We ran DFT-PBEsol on Pt5Cu (P-62m) and found that its unit-cell edge length a is 4.712 Å, its cell parameter along the c axis is 4.553 Å, its calculated density is 19.70 g cm⁻³ and its mean distance to the closest neighbouring atom is 2.721 Å.
We ran DFT-r2SCAN on NbTe (P63/mmc) (biaxially strained by +1% in the (11-20) plane) and found that its mean density of states in a window of roughly ±0.2 eV centred on EF is 0.463 states/eV per atom, its mean magnitude of the group velocity on the Fermi surface is 3.915 10⁵ m/s, its energy relative to the unstrained structure is 2.641 meV per atom and its mean in-plane normal stress in the tension-positive convention is 1.838 GPa.
We ran HSE06+D3 on Hf3PtS2Se6 (P2/m) (uniaxially strained by +0.5% along [010]) and found that its average volume per atom is 24.0 A^3/atom.
We ran rev-vdW-DF2 on SeO2 (C2/c) (remark: doubtful: it relaxed to a cell whose proportions differ from the given one's by over 8%) and found that its directionally averaged hole effective mass (harmonic mean) is 1.714 m_e.
When Ag2CdGeTe3S (P1) (P1 order with 67% unlike pairs) is calculated with DFT-r2SCAN, the average volume per atom is 29.7 A^3/atom.
We ran GAM on SrLaCu2Ge12 (I4/mmm) (+1% biaxial strain in the (100) plane) and found that its mean density of states in a window of roughly ±0.4 eV centred on EF is 0.446 states/eV per atom.
When NaBaP (F-43m) is calculated with BLYP, the average volume per atom is 34.7 A^3/atom. When NaBaP (P-62m) is measured, the volume is 28.37 Å³/atom (diffraction).
When A15-type V3Ge (uniaxially strained by +3% along [110]) is calculated with DFT-HSE06, the computed band gap Eg is 0.00 eV. When unstrained V3Ge (Pm-3n) is measured, the band gap is 0 eV (a metal, no gap).
We ran DFT-r2SCAN on SnPt2S2Se4 (P3m1) (uniaxially strained by +2.4% along [1-100]) (remark: doubtful: the average over energy may be far from the value at the Fermi level itself, and can even change the other way) and found that its mean density of states in a window of roughly ±0.2 eV centred on EF is 0.101 states/eV per atom.
When Ag2FeCuBi2O8 (P-4) is calculated with DFT-r2SCAN, the ΔEf is -0.67 eV per atom.
When GaAl5P6 (P31m) (uniaxially strained by +1% along [11-20]) is calculated with DFT-PBEsol, the lowest zone-center optical phonon frequency (negative if imaginary) is 92.21 cm^-1, the direction-averaged optical dielectric constant is 8.743 and the directionally averaged long-wavelength refractive index is 2.957.
We ran PET-OMAD-S (machine-learned potential) on Ga2Al3Sb5 (Cm) and found that its ΔEf is -0.12 eV per atom.
When Ga4Al3NSb6 (R3m) is calculated with DFT-HSE06, the computed band gap Eg is 0.00 eV.
We ran PBEsol+DMFT on CoAl2TeO8 (Cmmm) and found that its maximum long-time d-shell magnetic moment in the paramagnetic phase is 0.951 μB and its largest instantaneous d-electron local moment is 1.504 μB.
We ran DFT-HSE06 on CaCuAsF (P4/nmm) (uniaxially strained by -0.5% along [100]) and found that its computed band gap Eg is 0.00 eV.
We ran DFT-PBEsol on Ag4AuSnSb2 (P-4m2) and found that its average volume per atom is 19.9 A^3/atom.
When NiPdGe2O8 (Imm2) is calculated with DFT-HSE06 (remark: doubtful), the computed band gap Eg is 1.22 eV.
We ran optPBE-vdW on Nb2W5 (R-3m) and found that its average volume per atom is 16.7 A^3/atom.
When phenanthrene (C14H10) (P = 3 GPa) is calculated with HSE06+BSE, the ground-state direct-exciton binding energy is 0.751 eV and the n(589 nm) with excitonic effects is 2.199.
We ran MN15 on CaMg2MnSe4 (Fmmm) and found that its net magnetization is 0.00 Bohr magnetons per atom.
We ran SCAN+rVV10 on Hg3Zn3Se4Te2 (P3m1) (-4.5% [0001] uniaxial strain, lateral dimensions fixed) (remark: doubtful: the gap is so narrow that the bands may be crossed or inverted) and found that its computed band gap Eg is 0.04 eV.
When Nb3Au (Pm-3n) is calculated with DFT-PBEsol, the Poisson's ratio (Hill) is 0.346, the polycrystalline longitudinal elastic wave velocity vl is 5.071 km s⁻¹, the shear sound speed (polycrystalline) is 2.463 km s⁻¹ and the Debye temperature from elastic constants is 318.4 K. As measured, it has a Debye temperature of 280 K (A15, calorimetric).
When SrMnP (P4/nmm) (P = 3 GPa) is calculated with PBEsol+DMFT, the computed band gap Eg is 0.00 eV.
When Al2Ge2TeSe (P2/m) is calculated with r²SCAN+rVV10, the average volume per atom is 26.3 A^3/atom.